Compound, Symmetry, Functional, Result, expt.
ZrPd14In, P4/mmm, r2SCAN, unscreened Drude plasma frequency ħω_p 4.05 eV; smallest principal Drude plasma energy ħω_p 3.62 eV; plasmonic figure of merit −ε′/ε″ at 633 nm 0.33; solar absorptance α_s (opaque) 34 %; T_lum (film thickness 10 nm) 21 %; spectral width of the indefinite-permittivity range 0.00 eV, -
Ga2O3, Cmc21, r2SCAN, V/N 14 Å³/atom, "Ga2O3 (C2/m): volume 10.44 Å³/atom (273 K, diffraction)"
Ba3MgZn, Cmcm, r2SCAN, bare plasma frequency ω_pl 2.87 eV; square root of the mean-square Fermi velocity 3.71 ×10⁵ m/s; ρ·λ 23.5 ×10⁻¹⁶ Ω m²; lowest free-carrier plasma energy 1.92 eV; maximum plasma frequency 3.27 eV; electrical resistivity times electron mean free path (ρ·λ) for transport along the best axis 18.3 ×10⁻¹⁶ Ω m², -
TaCo5Ga4, P4/mmm, r2SCAN, bulk modulus 175 GPa, -
Rb2ThBr2Cl4, I4/mmm, r2SCAN+rVV10, barycentre of the filled part of the Br 4p band referenced to the valence band edge E_v -0.83 eV; n(Cl 3p) per atom summed over filled states 5.5; barycentre of the filled part of the Cl 3p band referenced to the valence band edge E_v -1.37 eV, -
La2Y, P-3m1, r2SCAN, minimum lanthanum–yttrium bond distance d_min 3.71 Å, -
C10H18N2O6Zn2, P21/c, r2SCAN+rVV10, minimum hydrogen–oxygen bond distance d_min 0.99 Å; minimum hydrogen–carbon bond distance d_min 1.09 Å; minimum carbon–oxygen bond distance d_min 1.25 Å; minimum nitrogen–carbon bond distance d_min 1.48 Å; minimum zinc–oxygen bond distance d_min 1.91 Å, -
GdVF6, Fm-3m, r2SCAN+U, effective density of states at the valence band edge at 300 K 1.4e+21 per cm³; VB1–VB2 splitting in the spin channel of the VBM 0.00 eV, -
CoIr2Ga3, P4/mmm, r2SCAN, main component V_zz of the EFG tensor at Co 1.36 ×10²¹ V/m²; η_Q(Co) 0.00; absolute value of eQV_zz/h at the cobalt nucleus 13.8 MHz; highest pure quadrupole resonance frequency of cobalt 2.97 MHz, -
Ag2CuSn, F-43m, r2SCAN, n(Ag 4d) per atom summed over filled states 9.8; occupied Ag 4d band center relative to the Fermi level -5.36 eV; n(Cu 3d) per atom summed over filled states 9.8; occupied Cu 3d band center relative to the Fermi level -3.08 eV; n(Sn 5s) per atom summed over filled states 1.6; occupied Sn 5s band center relative to the Fermi level -7.78 eV, -
Zr3Co8Cu, R3m, r2SCAN, E_form -0.2 eV/atom, -
Rb2KTl3Cl6, C2/m, HSE06, calculated smallest valence-to-conduction band separation at the same k-point 4.62 eV; calculated E_gap with SO coupling 4.42 eV; calculated lowest direct energy gap with spin–orbit effects 4.44 eV, -